crystal & symmetry & system & method & remark & result & experiment \\
\hline
VFeCa2O6 & P4/mmm & - & PET-OMat-S (machine-learned potential) & - & mean atomic volume 11.4 Å³/atom & - \\
VMo3Te2S6 & Pm & +0.8% uniaxial strain along [100] & r²SCAN+D3(BJ) & - & calculated band-gap energy 0.00 eV & - \\
HgTe & F-43m & - & WC & - & isotropic aggregate VP 2.767 km s⁻¹; polycrystalline shear wave velocity 1.321 km s⁻¹; Debye temperature from elastic constants 135.8 K & longitudinal speed of sound = 2.76 km/s (298 K), Debye temperature = 147 K \\
TiZrSn2O6 & I4mm & - & SevenNet-0 (machine-learned potential) & without LO-TO splitting & ω_max(Γ) 800 cm^-1 & - \\
MoSSe & P-3m1 & -4.5% biaxial strain in the (0001) plane & LDA & - & mean atomic volume 16.9 Å³/atom & - \\
V2Al3As3 & R32 & spins alternating (10-11) planes & PBEsol & - & DOS within ~0.2 eV of EF 0.973 states/eV per atom; max. atomic spin moment ms 0.000 μB; energy relative to the solution obtained from ferromagnetic initial spins 67.55 meV per V atom & - \\
AlHf & P4/mmm & - & r²SCAN & - & DOS within ~0.2 eV of EF 0.648 states/eV per atom; mean Fermi velocity ⟨vF⟩ 5.649 10⁵ m/s; GH 70.72 GPa; VRH Young's modulus 177.2 GPa; c11 201.2 GPa; c12 79.36 GPa & - \\
Ag2Li2Ta3NbO12 & R3 & - & PBEsol & - & mean atomic volume 11.4 Å³/atom & - \\
BaSO4 & Cmcm & - & PBEsol & - & lowest zone-centre optic mode frequency (negative when imaginary) 30.53 cm^-1; average ε∞ 2.617; long-wavelength refractive index n∞ averaged over polarisation directions 1.618 & BaSO4 (barite, Pnma): refractive index = 1.636 \\
Cr3Si-type AlMo3 & - & -2.4% biaxial strain in the (001) plane & PBEsol & - & DOS within ~0.2 eV of EF 0.387 states/eV per atom; E(ε) − E(0) 30.11 meV/atom; avg. in-plane stress (+ = tension) -13.91 GPa & - \\
BiNaS2 & R-3m & - & HSE06@PBE & - & calculated band-gap energy 2.12 eV & BiNaS2 (alloy, Fm-3m): band gap = 1.4 eV (nanostructure, optical absorption) \\
α-MoSi2 & I4/mmm & - & rSCAN & - & density of states at the Fermi level 0.072 states/eV per atom & - \\
ZnKSb & P63mc & - & PET-OMAD-S (machine-learned potential) & without LO-TO splitting & ω_max(Γ) 201 cm^-1 & - \\
α-Si3N4 & P31c & - & GFN1-xTB (tight binding) & - & calculated band-gap energy 4.78 eV & optical gap = 5.6 eV (powder, diffuse reflectance edge) \\
MnNi & R-3m & +3% biaxial strain in the (0001) plane & LDA & - & mean atomic volume 10.5 Å³/atom & unstrained MnNi (P4/mmm): volume = 11.89 Å³/atom (diffraction) \\
HgNa2O2 & I4/mmm & +0.8% biaxial strain in the (001) plane & LDA & - & CBM effective mass 0.60 m₀ & - \\
Mn6IrCoN2 & Fm-3m & - & PBE & - & crystal density 9.526 g/cm^3; average nearest-neighbor distance 2.034 Å; unit-cell edge length a 7.515 Å; ⟨d⟩ from the Co site to its 12 NNs 2.657 Å & - \\
NiAsS3 & - & two-dimensional crystal & PBE & doubtful: the gap is so narrow that the bands may be crossed or inverted & calculated band-gap energy 0.11 eV & - \\
AuAgTi6 & P4/mmm & P4/mmm order with 67% unlike pairs & optB86b-vdW & doubtful: it includes the strain energy of another functional's geometry & ΔE relative to the Fm-3m configuration 0.647 meV/atom & - \\
CrVO4-type TiSiO4 & - & - & PBEsol & - & mean atomic volume 10.9 Å³/atom & - \\
MgSiO3 & R32 & - & PBEsol & - & crystal density 3.824 g/cm^3; average nearest-neighbor distance 1.843 Å; unit-cell edge length a 4.858 Å; unit-cell parameter c 12.80 Å; ⟨d⟩ from the Mg site to its 3 NNs 1.940 Å & MgSiO3 (orthoenstatite, Pbca): density = 3.209 g/cm³ \\
ordered InSe0.75S0.25 & P3m1 & - & PET-OMAD-S+D3(BJ) (machine-learned potential) & without LO-TO splitting & ω_max(Γ) 270 cm^-1 & - \\
HfZrMo4N6 & C2/m & - & PW91 & - & ΔEf -0.90 eV per atom & - \\
Zr3SiO8 & C2/m & - & GW (G₀W₀@PBE) & - & calculated minimum direct band gap 4.061 eV & - \\